Calculated properties

formula  space group  case  method  volume per atom [A^3/atom]  measured
CaCdSi2O6  #15  -  SevenNet-0 (machine-learned potential)  12.7  -
trigonal Te  #152  -0.5% biaxial strain in the (0001) plane  PBE  34.8  unstrained Te (P3221): volume 33.77 Å³/atom (diffraction)